Formula & Space group & System & Theory & Remark & Result & experiment \\
\hline
SbFeO$_2$F$_2$ & #15 & - & SevenNet-0 (machine-learned potential) & - & V/N 13.8 Å³ per atom & volume = 13.15 Å³/atom (293 K, diffraction) \\
WMo3S8 & Imm2 & - & DFT-LDA & doubtful: it includes the strain energy of another functional's geometry & heat of formation -1.18 eV/atom & - \\
Li$_3$CuO$_3$ & #136 & under biaxial strain of +1.5% in the (001) plane & DFT (PBE) & - & V/N 10.1 Å³ per atom & - \\
Mg$_2$CdZnO$_4$ & #166 & - & MACE-MPA-0 (machine-learned potential) & without LO-TO splitting & top zone-centre optical mode 558 cm⁻¹ & - \\
Pb$_2$ZrTiO$_6$ & #123 & - & PBE0 & - & calculated energy gap 4.08 eV & - \\
TiCo$_2$NiSi$_2$ & #26 & ε = +3% along [100], all other strain components zero & DFT (PBEsol) & - & average nearest-neighbor distance 2.359 Å; minimum first-shell distance around Ti 2.508 Å; first-shell Ti bond distance (max.) 2.749 Å & - \\
BaHfN$_2$ & #160 & under biaxial strain of +2.4% in the (0001) plane & r2SCAN meta-GGA & - & V/N 20.5 Å³ per atom & - \\
HfSi$_4$C$_3$Ge$_2$ & #156 & - & MACE-MPA-0 (machine-learned potential) & - & minimum optical phonon frequency ω$_{min}$ at the Γ point (imaginary modes negative) 14.18 cm⁻¹ & - \\
Al$_3$P$_2$As & #156 & - & DFT-LDA & - & hole effective mass (harmonic mean over directions) 0.307 m₀ & - \\
Rb3Ca2Cl7 & I4/mmm & -2% biaxial strain in the (110) plane & DFT (PBEsol) & - & calculated energy gap 4.94 eV & - \\
Na & #225 & - & r2SCAN meta-GGA & - & V/N 37.0 Å³ per atom & Na (Im-3m): volume = 37.71 Å³/atom (5 K, diffraction) \\
ZrWN2 & R-3m & - & MS2 & - & density of states within about 0.2 eV of the Fermi energy 0.473 states/eV per atom; average band velocity magnitude at E$_F$ 6.143 10⁵ m/s & - \\